Calculated properties

[r2SCAN with HSE06 band edges] AgCu2PS4 (Pmn21), interstitial Ag: zero-phonon line energy E_ZPL for capture of a hole by the defect with charge -1 = 1.60 eV, lattice reorganization energy λ (h⁺ capture, initial q = -1) = 0.43 eV, ⟨ħω⟩ (h⁺ capture, initial q = -1) = 16 meV, classical nonradiative hole-trapping barrier (defect charge -1 before capture) = 0.81 eV, emission peak energy for radiative hole capture in charge state -1 = 1.17 eV, emission FWHM at room temperature for hole capture in charge state -1 = 0.35 eV
[r2SCAN on a learned potential's paths] Ca₄IrO₆ (R3̄c, rhombohedral), interstitial calcium diffusion, path: the easiest: migration energy ΔEm = 0.62 eV
[r2SCAN meta-GGA] FeGa (R3̄m, rhombohedral), (022̄1) slab, Fe-terminated, with Ga beneath and, on the other side, Ga-terminated, with 2 Fe beneath: averaged surface energy E_surf = 1.60 J/m^2, tensile surface stress averaged over both faces and all in-plane directions = 1.8 N/m
[r2SCAN+U] orthorhombic SmCoO₃, (010) slab, terminated by half a plane of Co, with O beneath (remark: 4f levels left out): occupied surface-state energy relative to the VBM = 0.38 eV, isotropic surface stress f (tensile positive) = -1.3 N/m
[r2SCAN meta-GGA] Fe₃SnGe (R3̄m, rhombohedral), (101̄1) slab, FeGe-terminated, with Sn beneath: Δz of surface Fe (positive away from the slab center) = -0.02 Å, Δz of surface Ge (positive away from the slab center) = 0.12 Å
[r2SCAN with HSE06 band edges] Sr(SCN)2 (C2/c): p-type pinning level above the valence band edge = 1.23 eV, n-type pinning energy below the conduction band minimum = 1.83 eV
[r2SCAN meta-GGA] YV₆Sn₆ (P6/mmm, hexagonal), (101̄1) slab, terminated by 2 Sn, with 3 V beneath: workfunction = 4.41 eV
[r2SCAN+rVV10] NbTe₄ (P4/ncc, tetragonal): formation energy from the elements = -0.39 eV/atom
[r2SCAN meta-GGA] NdAg₂Ge₂ (I4/mmm, tetragonal), (101) slab, Nd-terminated, with Ag beneath: workfunction = 2.36 eV
[r2SCAN with HSE06 band edges] Nb2O5 (P1), interstitial Li: (0/+1) defect level above the top of the valence band = 3.04 eV, (0/+1) defect level below the bottom of the conduction band = 0.01 eV
[r2SCAN meta-GGA] SrIrO₄ (Pbcm, orthorhombic), (102) slab, O-terminated, with O and O beneath: on-site magnetic moment μ of the outermost O atoms = 0.30 Bohr magnetons, on-site magnetic moment μ of the outermost Ir atoms = 0.38 Bohr magnetons
[r2SCAN meta-GGA] ErPt₂Si₂ (P4/nmm, tetragonal), (001) slab, Er-terminated, with Si beneath: workfunction = 2.59 eV
[r2SCAN+rVV10] BiInS3 (Pnma): calculated smallest valence-to-conduction band separation at the same k-point = 1.94 eV, calculated band gap with SOC = 1.41 eV [experiment: BiInS3 (Pnma): band gap 1.3 eV (film, 500 nm, optical absorption)]
[r2SCAN meta-GGA] Ca₂RhCuGa (Imm2, orthorhombic), (010) slab, Ca-terminated, with RhCuGa beneath: Δz of surface Ca (positive away from the slab center) = -0.13 Å
[r2SCAN on a learned potential's paths] W₂MoMn₃B₄ (Amm2, orthorhombic), boron vacancy diffusion, path: the easiest that leads in all three directions: activation energy for migration in all three dimensions = 4.75 eV
[r2SCAN+U+rVV10] FeScO₂Br₂ (Pmm2, orthorhombic): shortest Fe–O bond length = 2.01 Å, shortest Sc–O bond length = 2.04 Å, shortest Fe–Br bond length = 2.54 Å, shortest Sc–Br bond length = 2.64 Å